DFT results

We ran PBE on Al₃CrO₆ (R3, rhombohedral) and found that its maximum magnetic moment on an individual atom is 2.37 μB, its saturation magnetisation μ_0M_s is 0.00 T and its E(lowest non-FM order) − E(FM) is -3 meV per magnetic atom. We ran r²SCAN+U on KMnF₅ (P4/m, tetragonal) and found that its maximum magnetic moment on an individual atom is 2.44 μB, its saturation magnetisation μ_0M_s is 0.00 T and its E(lowest non-FM order) − E(FM) is -9 meV per magnetic atom. When Pb4Cu3OsO12 (R3) is calculated with r2SCAN, the maximum magnetic moment on an individual atom is 1.11 μB, the saturation magnetisation μ_0M_s is 0.01 T and the absolute DOS spin polarization at EF is 5 %. When Pb₂MnSiO₆ (P2₁/m, monoclinic) is calculated with r²SCAN+U (remark: the magnetic order is undecided), the maximum magnetic moment on an individual atom is 2.59 μB, the saturation magnetisation μ_0M_s is 0.26 T and the E(lowest non-FM order) − E(FM) is 0.0 meV per magnetic atom. We ran r2SCAN on TlCr₃O₈ (C2/m, monoclinic) and found that its maximum magnetic moment on an individual atom is 2.22 μB, its saturation magnetisation μ_0M_s is 0.00 T and its E(lowest non-FM order) − E(FM) is -11.8 meV per magnetic atom. We ran r²SCAN+rVV10 on Cs₃K₃Gd₂Cl₁₂ (P1, triclinic) (remark: the magnetic order is undecided) and found that its maximum magnetic moment on an individual atom is 6.94 μB, its saturation magnetisation μ_0M_s is 0.24 T and its E(lowest non-FM order) − E(FM) is 0.0 meV per magnetic atom. When EuTcH₈ (I4mm, tetragonal) is calculated with r2SCAN, the maximum magnetic moment on an individual atom is 6.55 μB, the saturation magnetisation μ_0M_s is 0.79 T, the absolute DOS spin polarization at EF is 100 % and the E(lowest non-FM order) − E(FM) is 39 meV per magnetic atom. We ran r²SCAN+D4 on Ti5Cl4 (P3m1) and found that its maximum magnetic moment on an individual atom is 0.22 μB, its saturation magnetisation μ_0M_s is 0.02 T, its absolute DOS spin polarization at EF is 23 % and its E(lowest non-FM order) − E(FM) is 0.0 meV per magnetic atom. We ran r²SCAN+rVV10 on Cr₂CCl₂ (P-3m1, trigonal) and found that its maximum magnetic moment on an individual atom is 2.37 μB, its saturation magnetisation μ_0M_s is 0.00 T and its E(lowest non-FM order) − E(FM) is -378 meV per magnetic atom. We ran PBEsol on Sc₅FeGe₂ (I4/mcm, tetragonal) (remark: the magnetic order is undecided) and found that its maximum magnetic moment on an individual atom is 0.83 μB, its saturation magnetisation μ_0M_s is 0.01 T, its absolute DOS spin polarization at EF is 7 % and its E(lowest non-FM order) − E(FM) is 4 meV per magnetic atom. Experiment gives LaCoAsO (P4/nmm) a saturation moment per atom of 0.0875 μB (polycrystal, SQUID magnetisation extrapolated to 0 K). When LaCoAsO (P4/nmm, tetragonal) is calculated with r2SCAN (remark: the magnetic order is undecided), the maximum magnetic moment on an individual atom is 0.68 μB, the saturation magnetisation μ_0M_s is 0.11 T, the absolute DOS spin polarization at EF is 35 % and the E(lowest non-FM order) − E(FM) is 0.0 meV per magnetic atom. We ran r²SCAN+rVV10 on EuGaF₅ (P2₁, monoclinic) (remark: the magnetic order is undecided) and found that its maximum magnetic moment on an individual atom is 6.77 μB, its saturation magnetisation μ_0M_s is 0.93 T and its E(lowest non-FM order) − E(FM) is 0.0 meV per magnetic atom. In the lab, LiMnO2 (Pmmn) shows an ordered moment of 3.69 μB (for Mn, 11 K, neutron powder diffraction). When LiMnO₂ (P2₁, monoclinic) is calculated with r²SCAN+U+rVV10, the maximum magnetic moment on an individual atom is 3.29 μB, the saturation magnetisation μ_0M_s is 0.00 T and the E(lowest non-FM order) − E(FM) is -63 meV per magnetic atom. In the lab, MnS (α, Fm-3m) shows an ordered moment of 5 μB (for Mn, low temperature, neutron diffraction). When MnS (P6₃/mmc, hexagonal) is calculated with r2SCAN, the maximum magnetic moment on an individual atom is 4.24 μB, the saturation magnetisation μ_0M_s is 0.00 T and the E(lowest non-FM order) − E(FM) is -220.9 meV per magnetic atom. When Ca₂CoMnO₅ (Ima2, orthorhombic) is calculated with r²SCAN+U, the maximum magnetic moment on an individual atom is 3.28 μB, the saturation magnetisation μ_0M_s is 0.00 T, the absolute DOS spin polarization at EF is 100 % and the E(lowest non-FM order) − E(FM) is -114 meV per magnetic atom. We ran PBE on Mn2TeO6 (P-31c) and found that its maximum magnetic moment on an individual atom is 4.07 μB, its saturation magnetisation μ_0M_s is 0.00 T and its E(lowest non-FM order) − E(FM) is -34 meV per magnetic atom. We ran r²SCAN+rVV10 on Ca₂FeO₃Br (P4/nmm, tetragonal) and found that its maximum magnetic moment on an individual atom is 3.60 μB, its saturation magnetisation μ_0M_s is 0.00 T and its E(lowest non-FM order) − E(FM) is -279 meV per magnetic atom. When CuMgNi₃O₅ (C2/m, monoclinic) is calculated with r²SCAN+rVV10, the maximum magnetic moment on an individual atom is 1.57 μB and the saturation magnetisation μ_0M_s is 0.00 T. Experimentally, CoH (Fm-3m) has an ordered moment of 1.3 μB (powder, for Co). We ran PBE on fcc CoH and found that its maximum magnetic moment on an individual atom is 1.20 μB, its saturation magnetisation μ_0M_s is 1.11 T, its absolute DOS spin polarization at EF is 57 % and its E(lowest non-FM order) − E(FM) is 71 meV per magnetic atom. When Ca2Ni6Cu (R-3m) is calculated with PBE, the maximum magnetic moment on an individual atom is 0.36 μB, the saturation magnetisation μ_0M_s is 0.13 T, the absolute DOS spin polarization at EF is 35 % and the E(lowest non-FM order) − E(FM) is 4 meV per magnetic atom. We ran r²SCAN+U on Sr₂CoTcO₅ (Pnma, orthorhombic) and found that its maximum magnetic moment on an individual atom is 2.41 μB, its saturation magnetisation μ_0M_s is 0.00 T and its E(lowest non-FM order) − E(FM) is -155 meV per magnetic atom. We ran r2SCAN on Na₂CuF₆ (P4₂/mnm, tetragonal) and found that its maximum magnetic moment on an individual atom is 0.55 μB, its saturation magnetisation μ_0M_s is 0.00 T and its E(lowest non-FM order) − E(FM) is 0.0 meV per magnetic atom. When GdNiBi (F-43m, cubic) is calculated with r2SCAN, the maximum magnetic moment on an individual atom is 7.06 μB, the saturation magnetisation μ_0M_s is 0.00 T and the E(lowest non-FM order) − E(FM) is -5 meV per magnetic atom. We ran r²SCAN+U+rVV10 on Co₂TiI₇ (C2/m, monoclinic) and found that its maximum magnetic moment on an individual atom is 2.62 μB, its saturation magnetisation μ_0M_s is 0.00 T and its E(lowest non-FM order) − E(FM) is -2 meV per magnetic atom.